Calculated properties

Q: What does PBEsol give for SrAl<sub>2</sub> (P6/mmm)?
A: The Θ<sub>D</sub> (elastic) is 330.4 K.

Q: What does r2SCAN give for B8 AlAs ((0001) biaxial strain, ε = -2%)?
A: The cell volume per atom is 17.6 Å³ per atom.
Measurements on unstrained AlAs (F-43m) find a volume of 22.67 Å³/atom (diffraction).

Task: estimate the HISS result for Pd<sub>3</sub>Al (P6<sub>3</sub>/mmc).
Answer: lowest optical-branch frequency at the BZ center (negative for an imaginary mode) -86.06 cm-1

Task: estimate the r2SCAN result for Ir5GaAl4 (P4/mmm) (+4.5% shear strain between [110] and [001]).
Answer: density of states N(E) averaged over approximately E<sub>F</sub> ± 0.2 eV 0.270 states/eV per atom, strain energy 11.05 meV atom⁻¹ and shear stress τ 5.836 GPa